DFT results

compound, space group, system, functional, remark, result, expt.
cadmium selenide CdSe, Fm-3m, "(110) face, 4.0 Å film", DFT-PBEsol, -, theoretical minimum direct band gap 0.855 eV, "bulk CdSe (α, P63mc): band gap = 1.74 eV (298 K)"
tantalum palladium sulfide Ta2PdS6, C2/m, -, vdW-DF-cx, -, N(E) within ~0.2 eV of E_F 0.144 states/eV per atom, -
titanium germanide Ti5Ge3, P6_3/mcm, "neutral native Ti interstitial, 32-atom cell, Ti-rich", optB88-vdW, doubtful: it includes the strain energy of another functional's geometry, formation enthalpy 2.08 eV, -
epsilon-InSe, P-6m2, -, rSCAN, doubtful: it includes the strain energy of another functional's geometry, formation energy from the elements -0.66 eV per atom, InSe (phase not stated): formation enthalpy = -118 kJ/mol (298.15 K)
Fe-Pt-Pd compound Fe4Pt3Pd, Cmmm, "Ni replacing Pt (next to 8 Fe, 2 Pd and 2 Pt), 16.7% Ni", PW91, -, N(E) within ~0.4 eV of E_F 0.760 states/eV per atom; spin polarization around the Fermi energy -46.17 %; net μ_spin per cell 26.29 μB; largest local spin magnetic moment μ_spin 2.936 μB, -
2H-WS2, P63/mmc, "F substituting for S, under +2.4% of biaxial strain in the (0001) plane, 1 in 16", PBE+D3(BJ), doubtful, net μ_spin per cell 0.124 μB; largest local spin magnetic moment μ_spin 0.022 μB, -
AlGa2N3, Fmm2, "sheet, 2 layers", PBEsol0, -, theoretical band gap E_g 4.13 eV, "AlGa2N3 (alloy, P63mc): band gap = 4.09 eV (film, photoluminescence peak)"
gallium aluminum arsenide Ga3AlAs4, P3m1, "(11-20) face, 10.0 Å film", TPSS, -, theoretical band gap E_g 1.32 eV, "Ga0.75Al0.25As (alloy, F-43m): band gap = 1.81 eV (film, 300 K, direct, reflectivity)"
MgPbSSe, R3m, "Sb replacing S, 1 in 7", DFT-PBE, -, lattice parameter a 4.075 Å; c lattice constant 20.33 Å; ⟨d⟩ from the doped site to its 3 NNs 2.916 Å; relative change in volume per atom 2.121 %, -
HfGeSn2O8, I-4m2, -, DFT (r2SCAN), -, atomic volume 12.3 Å³ per atom, -
indium gallium phosphide InGa4P5, Cm, "(010) face, 7.8 Å film", HSE06@PBE, -, IP 5.75 eV, -
molybdenum rhenium sulfide MoReS4, C2/m, "2D sheet, 3 layers", DFT (LDA), -, theoretical band gap E_g 0.00 eV, -
rutile SnO2, -, "Bi replacing Sn, under +3% of biaxial strain in the (001) plane, 1 in 8", DFT (LDA), -, lattice parameter a 4.872 Å; ⟨d⟩ from the doped site to its 6 NNs 2.177 Å; relative change in volume per atom 1.833 %, -
scandium gallium indium oxide ScGaIn2O6, R3, -, DFT (r2SCAN), -, theoretical band gap E_g 3.07 eV, -
Bi4O4Cl3Br, Amm2, "2D sheet, 2 layers", optB88-vdW, -, theoretical band gap E_g 2.41 eV, -
Cu, -, "(111) film, about 8 Å thick, with Al for the outermost Cu", DFT-PBE, -, vacuum work function 3.99 eV, -